Simulation summary

## InAl₄BN₆ [P3m1]
LDA results
hole conductivity effective mass (directional harmonic mean): 0.743 m0

## cubic SrSnO₃, at 16 gigapascals
r2SCAN results
cell length a: 3.960 Å
ρ_calc: 6.799 g/cm^3
average nearest-neighbor distance: 2.144 Å
shortest bond length from Sn to its first coordination sphere: 1.980 Å
distance from tin to the furthest atom in its first coordination sphere: 1.980 Å
relative volume change: -7.658 %
experiment: SrSnO3 (orthorhombic, Pnma) at ambient pressure: density = 6.56 g/cm³ (powder, X-ray density)

## ZrMoS₄ [P6̄m2]
r2SCAN+D3(BJ) results
volume: 20.0 Å^3/atom

## ZnS [P4₂/mnm]
WC results
volume: 20.7 Å^3/atom
experiment: ZnS (4-layer polytype, P63mc): volume = 19.81 Å³/atom (diffraction)